Simulation summary

SSeSn₂ (Pmn2₁) / SCAN / theoretical E_g^dir: 1.249 eV
GaInS₃(10-10) (R32), 7.3 Å thick film / HSE06@PBE / theoretical E_g^dir: 2.453 eV [experiment: bulk GaInS3 (P61): band gap = 2.73 eV (imaging spectroscopic ellipsometry)]
LaLuS₃(100) (P2₁/m), 6.9 Å thick film / HSE06@PBE / theoretical E_g^dir: 3.442 eV
CaClH(11-20) (P6₃/mmc), 7.7 Å thick film / HSE06@PBE / theoretical E_g^dir: 4.696 eV
GeSi(11-20) (P3m1), d_slab = 6.0 Å, hydrogen termination / PBEsol0 / theoretical E_g^dir: 2.776 eV
Cl₂CsI(11-20) (R-3m), 9.0 Å thick film / PBE+D3(BJ) / theoretical E_g^dir: 2.080 eV
ScAlN2 (C2/m), (010) surface, 7.6 Å film / hybrid DFT (HSE06) / theoretical E_g^dir: 1.923 eV
HfSe₆Zr₂ (C2/m) / GLLB-SC / theoretical E_g^dir: 0.990 eV
CsCl-type BrRb(110) (Pm-3m), 8.6 Å thick film / PBE0@PBE / theoretical E_g^dir: 5.505 eV [experiment: bulk BrRb (rocksalt, Fm-3m): band gap = 7.4 eV]
wurtzite CdSe (P63mc), (11-20) surface, 8.6 Å film / DFT-PBE / theoretical E_g^dir: 1.627 eV [experiment: bulk CdSe (hexagonal, P63mc): band gap = 1.7 eV]
Al2BN3 (Cmc21) / PBE0@PBE / theoretical E_g^dir: 6.840 eV
AgIrTe₄(010) (P2₁/c), 6.6 Å thick film / DFT-PBEsol / theoretical E_g^dir: 0.283 eV
c-BP(110), 6.4 Å thick film / hybrid DFT (HSE06) / theoretical E_g^dir: 2.344 eV [experiment: BP (F-43m): smallest direct gap = 4.25 eV (film, photo- and electroreflectance)]
AgBiPCl (R3m) / PBEsol+D3 / theoretical E_g^dir: 1.290 eV
BiF₂N₂Sb (C2/c), atomically thin sheet, 2 monolayers / PBE+D3(BJ) / theoretical E_g^dir: 2.012 eV
PbSSeSn(11-20) (R3m), 4.3 Å thick film / HSE03 / theoretical E_g^dir: 1.936 eV
In4NP3 (R3m), (11-20) surface, 8.1 Å film / DFT (r2SCAN) / theoretical E_g^dir: 1.080 eV
CuPt-type As₂GaIn(11-20), 8.3 Å thick film / hybrid DFT (HSE06) / theoretical E_g^dir: 1.695 eV [experiment: Ga0.5In0.5As (alloy, F-43m): band gap = 0.72 eV (polycrystal, 300 K, direct, n = 5e16 to 2.5e18 cm-3, photoconductivity)]
Al₂AsP(110) (Pmn2₁), 13.6 Å thick film / HSE06@PBE / theoretical E_g^dir: 2.471 eV
Al5InN6 (P31m), (10-10) surface, 9.6 Å film / DFT-PBE / theoretical E_g^dir: 2.362 eV
cristobalite-type GeO₂(001) (P4₁2₁2), 5.5 Å thick film / HSE03 / theoretical E_g^dir: 3.512 eV [experiment: bulk GeO2 (rutile, P42/mnm): band gap = 4.68 eV (10 K, optical absorption)]
Ba3Cd2As4 (C2/m), (010) surface, 9.3 Å film / RPBE (remark: doubtful: the gap is so narrow that the bands may be crossed or inverted) / theoretical E_g^dir: 0.472 eV
zinc-blende ClCu / DFT-PBE / theoretical E_g^dir: 0.530 eV [experiment: band gap = 3.4 eV (direct)]
LuTaO4 (Pc), (010) surface, 10.1 Å film / revPBE / theoretical E_g^dir: 3.822 eV